RuLaGeN (P4/nmm) was studied in r²SCAN, where its modulus of elasticity in shear equals 57.5 GPa, its E-modulus equals 152 GPa, its Poisson's ratio (μ) equals 0.32, its calculated density equals 7.78 g/cm³, its bulk modulus equals 139 GPa and its universal anisotropy equals 0.30.
ErAgTe2 (P-421m) was studied in r2SCAN+rVV10, where its modulus of elasticity in shear equals 24.5 GPa, its E-modulus equals 63.3 GPa, its Poisson's ratio (μ) equals 0.29, its calculated density equals 7.71 g/cm³, its bulk modulus equals 49.9 GPa and its universal anisotropy equals 0.75. When ErAgTe2 (P-421m) is measured, the density is 7.6 g/cm³ (tetragonal, AgGdTe2 type, single crystal, X-ray).
C10H10Li2O8S2 (P21/c) was studied in r2SCAN+rVV10, where its modulus of elasticity in shear equals 8.5 GPa, its E-modulus equals 22.9 GPa, its Poisson's ratio (μ) equals 0.35, its calculated density equals 1.73 g/cm³, its bulk modulus equals 22.8 GPa and its universal anisotropy equals 6.5.
AgAu6In2 (P42/mnm) was studied in r²SCAN, where its modulus of elasticity in shear equals 20.6 GPa, its E-modulus equals 58.7 GPa, its Poisson's ratio (μ) equals 0.42, its calculated density equals 15.4 g/cm³, its bulk modulus equals 126 GPa and its universal anisotropy equals 1.0.
BiInNi2Zr2 (I-42d) was studied in r²SCAN, where its modulus of elasticity in shear equals 70.6 GPa, its E-modulus equals 177 GPa, its Poisson's ratio (μ) equals 0.26, its calculated density equals 8.79 g/cm³, its bulk modulus equals 121 GPa and its universal anisotropy equals 0.10.
Zr2GeSiSe2 (P-4m2) was studied in r²SCAN, where its modulus of elasticity in shear equals 71.5 GPa, its E-modulus equals 175 GPa, its Poisson's ratio (μ) equals 0.23, its calculated density equals 6.44 g/cm³, its bulk modulus equals 102 GPa and its universal anisotropy equals 1.1.
Within r²SCAN, PdPtAgSn (F-43m) is found to have a modulus of elasticity in shear of 20.9 GPa, an E-modulus of 60.0 GPa, a Poisson's ratio (μ) of 0.44, a calculated density of 13 g/cm³, a bulk modulus of 159 GPa and a universal anisotropy of 52.
Within r2SCAN+rVV10, PbRbPS4 (Pnma) is found to have a modulus of elasticity in shear of 6.5 GPa, an E-modulus of 17.6 GPa, a Poisson's ratio (μ) of 0.36, a calculated density of 4.06 g/cm³, a bulk modulus of 20.7 GPa and a universal anisotropy of 5.1. As measured, PbRbPS4 (phase not stated) has a density of 4.053 g/cm³ (153 K, X-ray density, below the 182-184 K transition).
Within r²SCAN, MgP2 (P43212) is found to have a modulus of elasticity in shear of 24.7 GPa, an E-modulus of 65.0 GPa, a Poisson's ratio (μ) of 0.31, a calculated density of 2.07 g/cm³, a bulk modulus of 58.2 GPa and a universal anisotropy of 0.34.
Zr4Au2In5 (P2/m) was studied in r²SCAN, where its modulus of elasticity in shear equals 53.1 GPa, its E-modulus equals 136 GPa, its Poisson's ratio (μ) equals 0.28, its calculated density equals 9.42 g/cm³, its bulk modulus equals 103 GPa and its universal anisotropy equals 0.09.
Tl2MnF5·H2O (Cmcm) was studied in r2SCAN+U+rVV10, where its modulus of elasticity in shear equals 14.2 GPa, its E-modulus equals 37.6 GPa, its Poisson's ratio (μ) equals 0.32, its calculated density equals 6.33 g/cm³, its bulk modulus equals 32.8 GPa and its universal anisotropy equals 1.6.
La8AuSn2 (C2/m) was studied in r²SCAN, where its modulus of elasticity in shear equals 13.1 GPa, its E-modulus equals 35.1 GPa, its Poisson's ratio (μ) equals 0.34, its calculated density equals 7.01 g/cm³, its bulk modulus equals 36.0 GPa and its universal anisotropy equals 2.0.
Within r²SCAN, auerbakhite (MnTl2As2S5) is found to have a modulus of elasticity in shear of 12.0 GPa, an E-modulus of 30.0 GPa, a Poisson's ratio (μ) of 0.25, a calculated density of 5.12 g/cm³, a bulk modulus of 19.8 GPa and a universal anisotropy of 0.32.
Within r²SCAN, Ag2Au7Ga2 (Immm) is found to have a modulus of elasticity in shear of 24.4 GPa, an E-modulus of 68.6 GPa, a Poisson's ratio (μ) of 0.41, a calculated density of 14.8 g/cm³, a bulk modulus of 121 GPa and a universal anisotropy of 1.6.
Within r²SCAN, HfAl2 (Fd-3m) is found to have a modulus of elasticity in shear of 107 GPa, an E-modulus of 250 GPa, a Poisson's ratio (μ) of 0.17, a calculated density of 7.52 g/cm³, a bulk modulus of 128 GPa and a universal anisotropy of 0.03. When HfAl2 (P63/mmc) is measured, the density is 7.532 g/cm³ (X-ray).
NiAsO4 (I41md) was studied in r2SCAN+U, where its modulus of elasticity in shear equals 93.9 GPa, its E-modulus equals 242 GPa, its Poisson's ratio (μ) equals 0.29, its calculated density equals 5.85 g/cm³, its bulk modulus equals 177 GPa and its universal anisotropy equals 2.4.
Rh2V3Ta3 (R32) was studied in r²SCAN, where its modulus of elasticity in shear equals 112 GPa, its E-modulus equals 291 GPa, its Poisson's ratio (μ) equals 0.29, its calculated density equals 12.3 g/cm³, its bulk modulus equals 233 GPa and its universal anisotropy equals 0.42.
Na2Ca(SO4)2 (sodium calcium sulfate) (C2/c) was studied in r²SCAN, where its modulus of elasticity in shear equals 28.6 GPa, its E-modulus equals 71.9 GPa, its Poisson's ratio (μ) equals 0.26, its calculated density equals 2.82 g/cm³, its bulk modulus equals 47.6 GPa and its universal anisotropy equals 0.63. In experiments on it, the density is 2.8 g/cm³ (glauberite, given as specific gravity).
Within r²SCAN, ScHfRu2 (P4/mmm) is found to have a modulus of elasticity in shear of 87.8 GPa, an E-modulus of 226 GPa, a Poisson's ratio (μ) of 0.29, a calculated density of 10.7 g/cm³, a bulk modulus of 180 GPa and a universal anisotropy of 0.38.
Within r2SCAN+U+rVV10, TiUI6 (C2/m) is found to have a modulus of elasticity in shear of 7.0 GPa, an E-modulus of 17.6 GPa, a Poisson's ratio (μ) of 0.25, a calculated density of 5.31 g/cm³, a bulk modulus of 11.3 GPa and a universal anisotropy of 1.7.
Within r²SCAN, Ga4CuLa5 (P4/mmm) is found to have a modulus of elasticity in shear of 15.9 GPa, an E-modulus of 43.5 GPa, a Poisson's ratio (μ) of 0.37, a calculated density of 6.54 g/cm³, a bulk modulus of 52.9 GPa and a universal anisotropy of 14.
Within r²SCAN, Ta3C2 (R-3m) is found to have a modulus of elasticity in shear of 178 GPa, an E-modulus of 444 GPa, a Poisson's ratio (μ) of 0.25, a calculated density of 14.8 g/cm³, a bulk modulus of 292 GPa and a universal anisotropy of 0.28.
Within r²SCAN, TaW3B4 (Pmm2) is found to have a modulus of elasticity in shear of 211 GPa, an E-modulus of 525 GPa, a Poisson's ratio (μ) of 0.25, a calculated density of 15.3 g/cm³, a bulk modulus of 344 GPa and a universal anisotropy of 0.19. In experiments on Ta0.25W0.75B (alloy, Cmcm), the bulk modulus is 340 GPa (radial X-ray diffraction in a diamond-anvil cell).
Within r²SCAN, Ga5CuSc6 (Cmmm) is found to have a modulus of elasticity in shear of 42.8 GPa, an E-modulus of 110 GPa, a Poisson's ratio (μ) of 0.29, a calculated density of 5.13 g/cm³, a bulk modulus of 86.4 GPa and a universal anisotropy of 3.1.